Task: estimate the DFT-r2SCAN result for MoTa₅ (Cmmm, #65).
Answer: density 15.73 g/cm³, mean nearest-neighbor separation 2.800 Å, lattice parameter along the a axis 4.637 Å, b-axis length 13.97 Å, unit-cell edge length c 3.261 Å and average Mo-site bond length (8 nearest neighbors) 2.798 Å

Q: What does DFT (LDA) give for IrRu (R-3m)?
A: The heat of formation is -0.01 eV/atom.

Experiment gives Mo (Im-3m) a plasma energy of 7.5 eV. Experiment gives Mo (Im-3m) a product of resistivity and mean free path of 7.7 10⁻¹⁶ Ω m² (film, 295 K, by Fuchs' model, Fuchs-Sondheimer fit of resistivity against thickness).
Q: What does OFR2 give for Mo?
A: The density of states within about 0.2 eV of the Fermi energy is 0.605 states/eV per atom, the average v_F is 8.039 10⁵ m/s, the ħω_p (directional average) is 8.700 eV and the orientationally averaged ρλ figure of merit is 6.002 10⁻¹⁶ Ω m².

Q: What does rev-vdW-DF2 give for Al₄CoIr₂ (R3̄m, #166)?
A: The atomic volume is 14.4 A^3/atom.

Task: estimate the DFT-PBEsol result for Fe₆Ti₃TaSc₂ (I4mm, #107).
Answer: density of states within about 0.4 eV of the Fermi energy 0.509 states/eV per atom, G_VRH 91.60 GPa, isotropic Young's modulus in the Voigt–Reuss–Hill (VRH) scheme 236.1 GPa, maximum phonon frequency at Γ (simulation cell) 360.5 1/cm, energy of mixing ΔE_mix (reference states: ScTi₂Fe₃ and ScTa₂Fe₃, both in space group P4/mmm) -27.20 meV/atom and Poisson's ratio (Voigt–Reuss–Hill average) 0.289

Experimentally, Ga2S3 (Cc) has a band gap of 2.8 eV.
Q: What does r²SCAN+D3(BJ) give for Ga₂S₃ (Imm2, #44)?
A: The computed band gap is 1.96 eV.

Q: What does DFT-HSE06 give for TiHgCu₂SSe₃ (Cm, #8) (+3% shear deformation between [001] and [010])?
A: The computed minimum direct energy gap is 1.246 eV.

Q: What does DFT-HSE06 give for ZnHgCd₂Se₄ (Cm, #8) (biaxially strained by -0.8% in the (001) plane)?
A: The computed minimum direct energy gap is 1.096 eV, the ΔE vs. the undeformed cell is 0.739 meV/atom and the ⟨σ_∥⟩ (tension positive) is -0.539 GPa.